Calculated properties

Q: What does rVV10 give for CrMoO6 (Pm)?
A: The volume is 12.3 Å³/atom.

Q: What does DFT-LDA give for ordered PbGeSe₁.₅Te₁.₅ (#8) (biaxially strained by +3% in the (001) plane)?
A: The volume is 26.5 Å³/atom.

Q: What does DFT (PBEsol) give for ordered Ta₁.₅Nb₁.₅In (#25)?
A: The volume is 18.2 Å³/atom.

Task: estimate the DFT (PBEsol) result for YAl7N8 (Cmmm).
Answer: volume 9.1 Å³/atom

Experiment gives Mg3As2 (Pn-3m) a volume of 22.70 Å³/atom (diffraction).
Task: estimate the DFT (PBEsol) result for trigonal magnesium arsenide.
Answer: volume 21.4 Å³/atom

Task: estimate the PET-OMat-S (machine-learned potential) result for Mo1 Ta1 W1 (#42) (biaxially strained by +1.6% in the (001) plane).
Answer: volume 16.9 Å³/atom

Experimentally, unstrained Cu3AsS4 (Pmn21) has a volume of 18.46 Å³/atom (diffraction).
Task: estimate the PBE+D3(BJ) result for enargite (Cu₃AsS₄) (biaxially strained by +1.5% in the (001) plane).
Answer: volume 18.5 Å³/atom

Task: estimate the DFT (PBE) result for V1 W1 (#65).
Answer: volume 14.8 Å³/atom

When CuInTe2 (I-42d) is measured, the volume is 29.33 Å³/atom (diffraction).
Task: estimate the PET-OMat-S (machine-learned potential) result for chalcopyrite copper indium telluride.
Answer: volume 31.2 Å³/atom

Q: What does r2SCAN meta-GGA give for GeSiO4 (Cmmm)?
A: The volume is 8.5 Å³/atom.

In experiments on unstrained CuZn (Pm-3m), the volume is 12.77 Å³/atom (diffraction).
Q: What does DFT (PBEsol) give for β-brass (CuZn) (Pm-3m) (-2.4% biaxial strain in the (110) plane)?
A: The volume is 12.0 Å³/atom.

Task: estimate the DFT (PBEsol) result for Pt3Al4 (C2/m).
Answer: volume 14.6 Å³/atom

Task: estimate the vdW-DF-cx result for CsAu3O2 (P-3m1) (-0.75% biaxial strain in the (10-10) plane) (remark: doubtful: it relaxed to a cell whose proportions differ from the given one's by over 8%).
Answer: volume 21.9 Å³/atom

Task: estimate the rigid-ion Morse (force field) result for Ge1 O6 Si2 (#21) (biaxially strained by -0.5% in the (001) plane).
Answer: volume 14.8 Å³/atom

Q: What does PET-OMAD-S+D3(BJ) (machine-learned potential) give for ordered InAl₀.₅Ga₀.₅O₃ (#146) (biaxially strained by +1.6% in the (0001) plane)?
A: The volume is 10.9 Å³/atom.

In the lab, Sb2Se3 (Pnma) shows a volume of 26.92 Å³/atom (diffraction).
Q: What does PBE+D3(BJ) give for antimony(III) selenide (Sb₂Se₃) (#12)?
A: The volume is 26.1 Å³/atom.

Q: What does DFT (PBEsol) give for As4 Mo3 Nb1 (#6) (biaxially strained by +1% in the (001) plane)?
A: The volume is 16.4 Å³/atom.

Q: What does DFT (PBEsol) give for ordered Hf₀.₅Zr₀.₅O₂ (#7) (biaxially strained by -1.5% in the (001) plane)?
A: The volume is 10.8 Å³/atom.

Q: What does rev-vdW-DF2 give for ordered Hg₀.₅Cd₀.₅Se (#156)?
A: The volume is 30.3 Å³/atom.

Q: What does r2SCAN+rVV10 give for hafnium trisulfide (HfS₃) (#11) (biaxially strained by +1.5% in the (001) plane)?
A: The volume is 20.8 Å³/atom.

Experimentally, TiPt (Pm-3m) has a volume of 16.26 Å³/atom (diffraction).
Q: What does DFT (PBEsol) give for B2 TiPt (#221)?
A: The volume is 15.5 Å³/atom.

Measurements on Si (Fd-3m) find a volume of 20.02 Å³/atom (diffraction).
Task: estimate the Tersoff (force field) result for hexagonal diamond silicon (#194).
Answer: volume 20.0 Å³/atom

Task: estimate the DFT (PBE) result for Si2 Sn1 (#12) (ε_[001] = +1%, uniaxial).
Answer: volume 25.2 Å³/atom

Q: What does DFT (PBE) give for ordered Ta₀.₅Nb₀.₅P (#8)?
A: The volume is 16.0 Å³/atom.

Task: estimate the DFT (PBE) result for Hf1 Mn6 Sn6 (#191) (biaxially strained by +1.5% in the (0001) plane).
Answer: volume 17.8 Å³/atom

Q: What does PBE+D3(BJ) give for Pt1 S4 V1 (#10)?
A: The volume is 17.4 Å³/atom.

Experiment gives SnTe (Fm-3m) a volume of 31.11 Å³/atom (diffraction).
Q: What does DFT-LDA give for B2 tin monotelluride?
A: The volume is 26.8 Å³/atom.

Q: What does DFT (PBEsol) give for PdNiB (Pmn21)?
A: The volume is 11.0 Å³/atom.

Q: What does PET-OMat-S+D3(BJ) (machine-learned potential) give for K2Ag2SeTe (P4mm)?
A: The volume is 27.1 Å³/atom.

When YTaO4 (P2/c) is measured, the volume is 12.22 Å³/atom (diffraction).
Q: What does DFT-LDA give for yttrium tantalate (YTaO₄) (#115)?
A: The volume is 11.0 Å³/atom.

Measurements on TiMn2 (P63/mmc) find a volume of 13.27 Å³/atom (diffraction).
Q: What does r2SCAN meta-GGA give for TiMn₂ Laves phase (remark: doubtful)?
A: The volume is 12.9 Å³/atom.

Q: What does MACE-MPA-0 (machine-learned potential) give for La1 P1 Te3 (#11) (remark: doubtful: it relaxed to a cell whose proportions differ from the given one's by over 8%)?
A: The volume is 29.9 Å³/atom.